Simulation summary

[DFT (PBE)] aluminum (Al): elastic modulus C44 = 35.03 GPa; vs expt.: C44 = 28.5 GPa (cubic, single crystal, 298 K)
[GW (G₀W₀@PBE)] AlBN₂ (R3m): computed E_gap = 4.62 eV
[PET-OMat-S (machine-learned potential)] Al₂PAs (R3m): aggregate shear-wave velocity VS = 3.780 km s⁻¹, ΘD (elastic) = 445.1 K
[rVV10] Ti₂CS₂ (I4/mmm): DOS within ~0.2 eV of EF = 0.355 states/eV per atom
[DFT (PBE)] AgInSTe (P1), P1-ordered, unlike-pair fraction 58%: density = 5.318 g/cm^3, mean nearest-neighbour distance = 2.605 angstrom, lattice parameter along the a axis = 7.536 angstrom, cell length b = 7.544 angstrom, lattice parameter c = 8.842 angstrom
[DFT (PBE)] SnReTe₄ (P2/m) (remark: doubtful: it includes the strain energy of another functional's geometry): heat of formation = 0.07 eV per atom
[DFT (PBE)] lanthanum yttrium oxide (LaYO₃) (P3m1), ε_biax = -1.2% in the (112̄0) plane: lowest optical-branch frequency at the BZ center (negative for an imaginary mode) = 115.5 cm⁻¹, mean high-frequency relative permittivity = 4.628, zero-frequency electronic refractive index (directional average) = 2.151
[r2SCAN+D3(BJ)] ZnCdGaIn₃O₈ (R3m): heat of formation = -1.78 eV per atom
[GW (G₀W₀@PBEsol)] MgZn₃O₄ (Amm2): computed E_gap = 2.50 eV; vs expt.: MgZn3O4 (alloy, P63mc): band gap = 3.83 eV (film, optical absorption)
[DFT (PBE)] BaPbTi2O6 (Amm2): orientationally averaged effective hole mass (harmonic average) = 0.737 m0
[DFT (PBEsol)] tetragonal PbTiO3 (P4mm), +1.5% biaxial strain in the (001) plane, other dimensions held (remark: doubtful: the result may have an error that comes from the set-up or the analysis): electron band mass = 0.83 m0
[PET-MAD-S 1.6 (machine-learned potential)] wurtzite gallium arsenide: cell volume per atom = 22.8 A^3/atom; vs expt.: GaAs (F-43m): volume = 22.59 Å³/atom (diffraction)
[DFT-LDA] RuTaO4 (Cmmm): DOS within ~0.2 eV of EF = 0.635 states/eV per atom
[DFT (PBEsol)] W₂MoS₃Se₃, freestanding sheet: computed E_gap = 1.65 eV
[DFT (PBEsol)] In₂AlN₃ (P3̄m1), [112̄0] axis strained uniaxially by -2.4%: lattice parameter along the a axis = 3.152 angstrom, lattice parameter c = 15.65 angstrom, density = 7.495 g/cm^3, mean nearest-neighbour distance = 2.189 angstrom, minimum distance from N to its nearest neighbors = 2.083 angstrom, maximum distance from N to its first-shell neighbors = 2.328 angstrom
[optB88-vdW] W₂MoReSe₈ (Pm), [100] axis strained uniaxially by +2.4%: DOS within ~0.4 eV of EF = 0.328 states/eV per atom, elastic strain energy = 6.167 meV/atom, σ (uniaxial, tension positive) = 3.857 GPa
[r2SCAN meta-GGA] CsMnNiF₅ (C2/c): net spin moment = 0.00 Bohr magnetons per atom
[DFT (PBEsol)] RhCo2 (P-3m1), -1% biaxial strain in the (0001) plane: out-of-plane strain normal to (0001) = 0.632 %
[SevenNet-l3i5 (machine-learned potential)] SrCuPbO4 (I4mm): cell volume per atom = 13.5 A^3/atom
[PBE+D3(BJ)] LaLuAl₂O₆ (P3̄m1): computed E_gap = 3.34 eV
[PET-MAD-S 1.6 (machine-learned potential)] NaPb (P4/mmm): cell volume per atom = 27.7 A^3/atom; vs expt.: NaPb (I41/acd): volume = 31.04 Å³/atom (diffraction)
[SCAN] silicon carbide (SiC) (P6₃/mmc) (remark: doubtful: it includes the strain energy of another functional's geometry): structural energy difference relative to the P3m1 form = 847.0 meV/atom
[DFT-LDA] WMo3Te8 (Imm2), +1.5% uniaxial strain along [001], other dimensions held (remark: doubtful): electron band mass = 0.86 m0
[DFT (PBEsol)] PdFe (Pm3̄m) (remark: not the ground state): largest on-site spin moment = 3.004 Bohr magnetons; vs expt.: PdFe (CuAu (L1_0) type, ordered, P4/mmm): ordered moment = 2.9 μB (for Fe, extrapolated to 0 K, neutron diffraction and magnetization)